{"compound": "B2BaRh3", "space_group": "P6/mmm, no. 191", "system": "Rh-site Ni, substitution level 1/18", "method": "r²SCAN", "lattice constant a [Å]": 5.730, "lattice constant c [Å]": 2.957, "mean distance from the doped site to its 4 nearest neighbours [Å]": 2.169, "change in volume per atom [%]": -0.592}
{"compound": "ScAs3S6", "space_group": "P21/m", "system": "Cl substituting for S (site 2 of 6), 1 in 24", "method": "r2SCAN+D3(BJ)", "lattice constant a [Å]": 10.76, "lattice constant b [Å]": 3.591, "lattice constant c [Å]": 11.36, "mean distance from the doped site to its 2 nearest neighbours [Å]": 2.568, "change in volume per atom [%]": 0.861}
{"compound": "AlCl6I", "space_group": "P21, no. 4", "method": "r2SCAN+D3(BJ)", "lattice constant a [Å]": 6.084, "lattice constant b [Å]": 10.92, "lattice constant c [Å]": 7.021}
{"compound": "ordered MgIn4.5Ga0.5", "space_group": "P4/mmm, no. 123", "method": "r²SCAN", "lattice constant a [Å]": 4.582, "lattice constant c [Å]": 13.87}
{"compound": "Al3Cr", "space_group": "I4/mmm, no. 139", "method": "r²SCAN", "lattice constant a [Å]": 3.819, "lattice constant c [Å]": 8.056}
{"compound": "Al5GaN5P", "space_group": "Cm, no. 8", "method": "r²SCAN", "lattice constant a [Å]": 11.87, "lattice constant b [Å]": 3.239, "lattice constant c [Å]": 7.718}
{"compound": "ordered Hf4.5Ti0.5N2", "space_group": "P1, no. 1", "system": "large pair separation", "method": "r²SCAN", "lattice constant a [Å]": 7.598, "lattice constant b [Å]": 8.101, "lattice constant c [Å]": 8.191, "shortest distance between the two Ti atoms [Å]": 5.090}
{"compound": "zinc-blende ZnSe", "space_group": "F-43m", "system": "C substituting for Se, 12.5% C", "method": "r²SCAN", "lattice constant a [Å]": 5.525, "mean distance from the doped site to its 4 nearest neighbours [Å]": 2.006, "change in volume per atom [%]": -7.237}
{"compound": "tetragonal AgGaS2", "system": "Ga-site Sb, substitution level 1/8", "method": "r²SCAN", "lattice constant a [Å]": 5.765, "lattice constant c [Å]": 10.66, "mean distance from the doped site to its 4 nearest neighbours [Å]": 2.625, "change in volume per atom [%]": 2.997}
{"compound": "Al4GaIr", "space_group": "Fddd, no. 70", "method": "r²SCAN", "lattice constant a [Å]": 8.413, "lattice constant b [Å]": 8.437, "lattice constant c [Å]": 11.81}
{"compound": "ordered K0.5Li0.5Br", "space_group": "Cmcm, no. 63", "method": "HSE", "lattice constant a [Å]": 4.291, "lattice constant b [Å]": 14.69, "lattice constant c [Å]": 7.623, "density [g/cm³]": 2.845, "mean distance to the nearest neighbour [Å]": 2.732, "shortest distance between two atoms [Å]": 2.528}
{"compound": "CaP", "space_group": "P-62m, no. 189", "method": "r²SCAN", "lattice constant a [Å]": 7.648, "lattice constant c [Å]": 5.726, "density [g/cm³]": 2.440, "mean distance to the nearest neighbour [Å]": 2.598, "mean distance from P to its nearest neighbour [Å]": 2.274}
{"compound": "Zr2NbAu", "space_group": "P4/mmm", "method": "r²SCAN", "lattice constant a [Å]": 3.446, "lattice constant c [Å]": 6.727}
{"compound": "SrPtO3", "space_group": "Cmcm", "method": "r²SCAN", "lattice constant a [Å]": 3.205, "lattice constant b [Å]": 10.28, "lattice constant c [Å]": 7.560}
{"compound": "FeO6Sb2", "system": "(100) slab, around 9 Å in thickness", "method": "GGA-PBEsol", "lattice constant a [Å]": 4.697, "lattice constant b [Å]": 9.448, "mean distance to the nearest neighbour [Å]": 1.967, "height between the outermost atoms [Å]": 8.959}
{"compound": "PdSn5", "space_group": "Fmmm, no. 69", "method": "GGA-PBEsol", "lattice constant a [Å]": 9.358, "lattice constant b [Å]": 9.401, "lattice constant c [Å]": 13.47}
{"compound": "CoCu2", "space_group": "P-6m2, no. 187", "method": "r²SCAN", "lattice constant a [Å]": 2.492, "lattice constant c [Å]": 12.62, "density [g/cm³]": 9.103, "mean distance to the nearest neighbour [Å]": 2.492, "shortest distance between two atoms [Å]": 2.492}
{"compound": "Pb4S5Sn", "space_group": "C2/m, no. 12", "system": "S-site As (next to 5 Pb and 1 Sn), substitution level 1/15", "method": "r²SCAN", "lattice constant a [Å]": 13.92, "lattice constant b [Å]": 4.202, "lattice constant c [Å]": 10.28, "mean distance from the doped site to its 6 nearest neighbours [Å]": 2.940, "change in volume per atom [%]": -0.411}
{"compound": "CoGeMnTi", "space_group": "F-43m, no. 216", "system": "Ge-site Sb, substitution level 1/8", "method": "r²SCAN", "lattice constant a [Å]": 5.805, "mean distance from the doped site to its 8 nearest neighbours [Å]": 2.557, "change in volume per atom [%]": 1.725}
{"compound": "Ti2Sn", "space_group": "P63/mmc", "system": "Sb substituting for Sn, 12.5% Sb", "method": "r²SCAN", "lattice constant a [Å]": 4.732, "lattice constant c [Å]": 5.610, "mean distance from the doped site to its 11 nearest neighbours [Å]": 2.924, "change in volume per atom [%]": -0.099}
{"compound": "ordered In0.125Al0.875P0.25As0.75", "space_group": "R3m, no. 160", "method": "r²SCAN", "lattice constant a [Å]": 4.016, "lattice constant c [Å]": 78.78}
{"compound": "CoCr3Nb2", "space_group": "R-3m, no. 166", "method": "r²SCAN", "lattice constant a [Å]": 4.750, "lattice constant c [Å]": 12.33}
{"compound": "C3MnSc3", "space_group": "Cmcm, no. 63", "method": "r²SCAN", "lattice constant a [Å]": 8.035, "lattice constant b [Å]": 9.662, "lattice constant c [Å]": 4.708, "density [g/cm³]": 4.104, "mean distance to the nearest neighbour [Å]": 1.987, "shortest distance between two atoms [Å]": 1.779}
{"compound": "Hf6MnZr2", "space_group": "P-62m, no. 189", "system": "Zr-site Y, substitution level 1/6", "method": "r²SCAN", "lattice constant a [Å]": 8.289, "lattice constant c [Å]": 3.252, "mean distance from the doped site to its 11 nearest neighbours [Å]": 3.184, "change in volume per atom [%]": 1.082}
{"compound": "Cd5Se5TeZn", "space_group": "P1, no. 1", "system": "Se-site S (site 2 of 5), substitution level 1/10", "method": "r²SCAN", "lattice constant a [Å]": 4.327, "lattice constant b [Å]": 7.057, "lattice constant c [Å]": 11.41, "mean distance from the doped site to its 4 nearest neighbours [Å]": 2.521, "change in volume per atom [%]": -1.089}
{"compound": "gamma-Li3PS4", "system": "S-site Br (site 2 of 3), substitution level 1/16", "method": "HSE", "lattice constant a [Å]": 7.693, "lattice constant b [Å]": 6.544, "lattice constant c [Å]": 6.404, "mean distance from the doped site to its nearest neighbour [Å]": 2.395, "change in volume per atom [%]": 2.435}
{"compound": "MgPdF6", "space_group": "R-3", "method": "r²SCAN", "lattice constant a [Å]": 4.953, "lattice constant c [Å]": 13.55, "observed": "a = 4.98, c = 13.48 Å (LiSbF6 type)"}
{"compound": "C2FeU", "space_group": "P4/nmm, no. 129", "method": "r²SCAN", "lattice constant a [Å]": 3.518, "lattice constant c [Å]": 7.028, "observed": "a = 3.524, c = 7.42 Å (tetragonal ScCoC2 type, powder XRD)"}
{"compound": "Mg2N4SiTi", "space_group": "Pmn21, no. 31", "method": "r²SCAN", "lattice constant a [Å]": 6.383, "lattice constant b [Å]": 5.695, "lattice constant c [Å]": 5.048}
{"compound": "CoSb2-type IrN2", "system": "N-site C (site 2 of 2), substitution level 1/24", "method": "r²SCAN", "lattice constant a [Å]": 4.850, "lattice constant b [Å]": 4.903, "lattice constant c [Å]": 4.887, "mean distance from the doped site to its nearest neighbour [Å]": 1.396, "change in volume per atom [%]": 0.219}
{"compound": "ordered Cd0.5Zn0.5Se0.875Te0.125", "space_group": "P3m1, no. 156", "method": "r²SCAN", "lattice constant a [Å]": 4.189, "lattice constant c [Å]": 27.85}
{"compound": "hexagonal YGaO3", "space_group": "P63cm", "system": "Ge substituting for Ga, 1 in 6", "method": "r²SCAN", "lattice constant a [Å]": 6.075, "lattice constant c [Å]": 11.65, "mean distance from the doped site to its 5 nearest neighbours [Å]": 1.935, "change in volume per atom [%]": 0.939}